Benchmark for MnNiSb (F-43m)

Density. Calculations give 7.01 g/cm³ with r2SCAN. Experiment gives 7530 kg/m³, or 7.53 g/cm³ (C1_b half-Heusler).

Volume. Calculations give 18.59 Å³/atom with r2SCAN. Measurements give 17.35 Å³/atom (diffraction).